{"compound": "NbIrAl", "space_group": "P-62m", "method": "r2SCAN", "formation energy [eV per atom]": -0.66}
{"compound": "Br5 Pt1 Rb2", "space_group": "I4/mmm, No. 139", "method": "r2SCAN+rVV10", "formation energy [eV per atom]": -1.21}
{"compound": "CrNbVO6", "space_group": "P-421m", "method": "r2SCAN+U", "formation energy [eV per atom]": -2.65}
{"compound": "C1 Mn3 Sn1", "space_group": "Pm-3m, No. 221", "method": "r2SCAN", "formation energy [eV per atom]": -0.09}
{"compound": "Al6 Fe4 Mn2 Zr1", "space_group": "Immm, No. 71", "method": "r2SCAN", "formation energy [eV per atom]": -0.34}
{"compound": "Mg3 P2 Pd1", "space_group": "I-42d, No. 122", "method": "r2SCAN", "formation energy [eV per atom]": -0.68}
{"compound": "F6 Si1 Ti1", "space_group": "R-3, No. 148", "method": "r2SCAN+U", "formation energy [eV per atom]": -3.41}
{"compound": "F10 Pb3 Zn2", "space_group": "Immm, No. 71", "system": "nonmagnetic calculation", "method": "r2SCAN", "formation energy [eV per atom]": -2.48}
{"compound": "Au1 F8 Ir1", "space_group": "P2/m, No. 10", "method": "PBE", "formation energy [eV per atom]": -1.21}
{"compound": "Ga4 Li1 Pt2", "space_group": "P4/mmm, No. 123", "method": "r2SCAN", "formation energy [eV per atom]": -0.46}
{"compound": "MnCuGe", "space_group": "P4/nmm", "method": "r2SCAN", "formation energy [eV per atom]": -0.12}
{"compound": "Ac1 Se2 Tl1", "space_group": "Fm-3m, No. 225", "method": "r2SCAN+rVV10", "formation energy [eV per atom]": -1.57}
{"compound": "Be1 Br2 Li2 Te1", "space_group": "P6_3mc, No. 186", "method": "r2SCAN", "formation energy [eV per atom]": -1.27}
{"compound": "LaRhGe", "space_group": "P213", "method": "r2SCAN", "formation energy [eV per atom]": -0.96}
{"compound": "Au1 Br4 Cu1", "space_group": "P-1, No. 2", "method": "r2SCAN+rVV10", "formation energy [eV per atom]": -0.27}
{"compound": "Mn1 N3 V2", "space_group": "R-3m, No. 166", "method": "PBE", "formation energy [eV per atom]": -0.81}
{"compound": "Al1 O8 Rb1 Se2", "space_group": "C2/m, No. 12", "method": "r2SCAN", "formation energy [eV per atom]": -1.42}
{"compound": "LiAl2Cr3O8", "space_group": "R3m", "method": "r2SCAN+U", "formation energy [eV per atom]": -2.74}
{"compound": "phenakite-type Li2BeF4", "method": "r2SCAN0", "formation energy [eV per atom]": -3.42, "expt.": "formation enthalpy = -2273 kJ/mol (298 K, Kubaschewski's thermochemical tables)"}
{"compound": "Al1 O6 Te1 Y1", "space_group": "P312, No. 149", "method": "r2SCAN", "formation energy [eV per atom]": -2.60}
{"compound": "Be1 O8 P2 Si1", "space_group": "C2, No. 5", "method": "r2SCAN", "formation energy [eV per atom]": -2.64}
{"compound": "fcc YH3", "method": "PBE", "formation energy [eV per atom]": -0.54, "expt.": "YH3 (P-3c1): formation enthalpy = -64 kcal/mol (298.15 K)"}
{"compound": "Cu1 Li1 Ni2 O6", "space_group": "R3, No. 146", "method": "r2SCAN+rVV10", "formation energy [eV per atom]": -1.08}
{"compound": "Li4Ni3Fe4O11", "space_group": "C2/m", "method": "r2SCAN+U", "formation energy [eV per atom]": -1.74}